Simulation summary

Crystal  Space group  Case  Theory  Remark  Computed band gap [eV]  expt.
Cu2HgSiTe4  Pmn21  -  HSE06 hybrid DFT  -  0.9  -
bromine  #217  -  DFT-LDA  -  0.0  -
ordered MoTa₀.₅Nb₀.₅As₃  #8  at 12 GPa  HISS  -  0.0  -
S₄SnZn₃  #221  -  vdW-DF3-opt2  -  0.0  -
Zr2WReS8  Pmm2  +3% shear strain between [100] and [001]  HSE06 hybrid DFT  -  0.0  -
ordered Hg₀.₂₅Zn₀.₇₅S₀.₅Se₀.₅  #160  (0001) biaxial strain, ε = +2%  HSE06 hybrid DFT  -  1.2  -
C₂₀H₁₄S₂  #14  at 4 GPa  HSE06+D3  -  1.4  -
Ga₄LuNi₂Sc  #38  -  HSE12  -  0.0  -
Pt₂S₃Se₃Ti  #156  (0001) biaxial strain, ε = -0.8%  HSEsol  -  0.6  -
RhSbSe₄  #12  -  HSEsol  -  0.2  -
RuAl2  I4/mmm  +2% uniaxial strain along [110]  AM05  -  0.0  unstrained RuAl2 (Fddd): band gap = 0.3 eV (polycrystal, 95% dense, Arrhenius fit of resistivity above 500 K)
FeHfMg₄  #216  -  r2SCAN meta-GGA  not the ground state  0.0  -
MgP4O8  P-1  -  r2SCAN+D3(BJ)  -  1.0  -
HfTa₄W₅  #123  -  mBEEF  -  0.0  -
Au₂GeO₄Sr  #23  -  GW (G₀W₀@r2SCAN)  -  1.5  -
K2NiCoH6  P-3m1  -  PBEsol+DMFT  -  0.0  -
copper cadmium germanium selenide  #82  at the lattice parameters of Cu₂ZnGeSe₄  SG4  -  0.0  unstrained Cu2CdGeSe4 (tetragonal stannite, I-42m): band gap = 1.2 eV (single crystal, 300 K, optical absorption)
Ni₂Pt  #164  -  r2SCAN+SOC  -  0.0  -
In₄PbSn₃Te₄  #6  at the lattice parameters of In₄PbGe₃Te₄  HISS  -  0.3  -
O₇Sc₂Sr₃  #139  (001) biaxial strain, ε = +1.5%  LAK  -  0.0  -
CdHg3STe3  Pmm2  -  HSE06 hybrid DFT  -  0.2  -
AgCo₃NbNi  #8  42% unlike-species pairs, Cm ordering  r2SCAN meta-GGA  -  0.0  -
Cd₅Hg₂Te₇  #160  (0001) biaxial strain, ε = +1.5%  HLE16  -  0.7  -
Hf2Zr2RuRh3  Pm  Amm2 order with 40% unlike pairs  vdW-DF3-opt2  -  0.0  -